DFT results

[GGA-PBE] (110) rock salt PbSe surface in Fm-3m, #225, 17.4 Å slab: theoretical band gap = 0.64 eV [experimental value: bulk PbSe (Fm-3m): band gap = 0.27 eV (powder, diffuse reflectance)]
[HSE06 hybrid DFT] (0001) C40 MoSi2 surface, 8.8 Å slab: theoretical band gap = 0.00 eV
[HSE06 hybrid DFT] YScInN3, slab cut parallel to the (010) plane, ≈7-Å-thick layer with the outermost Y substituted by Lu, indices in the ordered crystal's lattice basis: theoretical band gap = 2.26 eV
[optB88-vdW] SiSe2 in Ibam, #72: theoretical band gap = 1.45 eV [experimental value: SiSe2 (phase not stated): band gap = 2.4 eV]
[HSE06@PBE] rock-salt NaF in Fm-3m: theoretical band gap = 8.51 eV [experimental value: band gap = 11.6 eV (NaCl structure)]
[r2SCAN meta-GGA] (100) CoPtSi2 surface in Pmn21, #31, 8.6 Å slab: theoretical band gap = 0.00 eV
[GGA-PBEsol] (010) Sc2TiSiO7 surface in Cm, #8, 8.7 Å slab: theoretical band gap = 3.86 eV
[r2SCAN meta-GGA] ordered Hf0.5Ti0.5Si in Pmn21, #31: theoretical band gap = 0.00 eV
[GGA-PBEsol] ordered GaSe0.5S0.5, two-dimensional (2D) nanosheet (remark: doubtful): theoretical band gap = 2.28 eV
[DFT-LDA] alpha-GeSe in Pnma, sheet, 1 layer: theoretical band gap = 1.06 eV [experimental value: GeSe (Pnma): band gap = 1.26 eV (nanostructure, 4 layers, diffuse reflectance)]
[B3LYP] CsRbScTlCl6 in F-43m, #216: theoretical band gap = 4.82 eV
[DFT-LDA] (100) Zr2N surface in P42/mnm, #136, 8.1 Å slab: theoretical band gap = 0.00 eV
[GGA-PBE] (010) ordered Ga0.25Al0.75N surface in Cm, #8, 4.7 Å slab: theoretical band gap = 1.75 eV [experimental value: Ga0.25Al0.75N (alloy, wurtzite, P63mc): band gap = 5.25 eV (film, 300 K, deep-UV photoluminescence)]
[HSE06 hybrid DFT] Cs2PtBr6, slab cut parallel to the (110) plane, thickness ~8 Å, I replacing the outermost Br atoms: theoretical band gap = 1.75 eV
[vdW-DF-cx] (110) ordered Sn0.5Ge0.5 surface in F-43m, #216, 8.7 Å layer with hydrogen surface passivation: theoretical band gap = 0.68 eV
[HSE06 hybrid DFT] TiSn2S3Se3 in R3, #146, two-dimensional (2D) nanosheet, 1 layer thick: theoretical band gap = 0.81 eV
[GGA-PBEsol] TiW3 in Cmmm, (010) surface, 9.0 Å film: theoretical band gap = 0.00 eV
[DFT-LDA] CrSBr in Pmmn, sheet, 2 layers: theoretical band gap = 0.15 eV [experimental value: CrSBr (Pmmn): optical gap = 1.33 eV (film, 3 layers, 4 K, micro-photoluminescence)]
[WC] (010) TaVH surface in Cm, #8, 6.4 Å slab: theoretical band gap = 0.00 eV
[GGA-PBE] ordered Ta0.5Nb0.5 in Cmme, #67: theoretical band gap = 0.00 eV
[HSE06@PBE] Cs2AgInCl6 double perovskite in Fm-3m, #225: theoretical band gap = 2.36 eV
[PBE0@PBE] NaBiSSe in Pmn21, (100) surface, 4.2 Å film: theoretical band gap = 2.74 eV
[HSE06 hybrid DFT] ordered SnS1.25Se0.75 in Pm, #6, two-dimensional (2D) nanosheet, 2-layer stack: theoretical band gap = 1.61 eV [experimental value: bulk SnS1.25Se0.75 (alloy, P-3m1): optical gap = 1.71 eV (300 K, piezoreflectance)]
[DFT-LDA] ε-MoO3, two-dimensional (2D) nanosheet, 1 layer thick: theoretical band gap = 1.44 eV [experimental value: bulk MoO3 (orthorhombic, Pnma): band gap = 3.03 eV (powder, UV-vis diffuse reflectance)]